Simulation summary

Task: estimate the DFT-HSE06 result for La4N2Se3 (Pnnm, #58) (in the unit cell of La4N2S3).
Answer: calculated direct band gap 2.255 eV

Task: estimate the DFT-PBE result for MgZn5O6 (P3m1).
Answer: calculated direct band gap 0.965 eV

Task: estimate the DFT-r2SCAN result for the scandium indium oxide ScInO3 (R32, #155) (under biaxial strain of -4.5% in the (0001) plane, other dimensions fixed).
Answer: calculated direct band gap 4.305 eV

Task: estimate the SCAN result for PtS (P42/mmc).
Answer: calculated direct band gap 0.901 eV
When it is measured, the optical gap is 1.4 eV (at an unstated temperature, by diffuse reflectance).

Q: What does GW (G₀W₀@PBEsol) give for the indium gallium aluminum nitride InGa2Al3N6 (Cm, #8) (ε_[100] = +1.5%, uniaxial)?
A: The calculated direct band gap is 3.563 eV.

Task: estimate the DFT-PBE result for BeZn5S5Te (P3m1, #156).
Answer: calculated direct band gap 1.055 eV

Task: estimate the GW (G₀W₀@PBE) result for ordered AlP0.5Sb0.5 (P-4m2, #115) (ε_[100] = +2.4%, uniaxial).
Answer: calculated direct band gap 1.087 eV

Task: estimate the DFT-PBE result for the lutetium yttrium scandium oxide LuYSc2O6 (P4/mmm, #123).
Answer: calculated direct band gap 2.531 eV

Task: estimate the r2SCANh result for In3GaSe2S2 (P3m1).
Answer: calculated direct band gap 1.608 eV

Task: estimate the rev-vdW-DF2 result for ordered MoS0.75SeTe0.25 (P3m1, #156) (remark: doubtful: the gap is so narrow that the bands may be crossed or inverted).
Answer: calculated direct band gap 1.060 eV

Q: What does HSE06@PBE give for Ga8Te3Se3S2 (Cm)?
A: The calculated direct band gap is 1.278 eV.

Task: estimate the DFT-r2SCAN result for Pb6OTe5 (C2/m, #12).
Answer: calculated direct band gap 0.934 eV

Q: What does r2SCAN0 give for ordered Ba0.5Sr0.5ZrO3 (Pmm2, #25)?
A: The calculated direct band gap is 6.318 eV.

Q: What does GW (G₀W₀@PBE) give for cubic cesium lead bromide (ε_[110] = +1%, uniaxial)?
A: The calculated direct band gap is 2.397 eV.

Q: What does HSE06@PBE give for MgZnO2 (P3m1) (-2.4% uniaxial strain along [11-20], other dimensions held)?
A: The calculated direct band gap is 3.494 eV.
When MgZnO2 (alloy, P63mc) is measured, the band gap is 4.5 eV (film).

Q: What does DFT-HSE06 give for the lead zirconium titanium oxide Pb3ZrTi2O9 (P4mm, #99) (under biaxial strain of +3% in the (001) plane)?
A: The calculated direct band gap is 3.021 eV.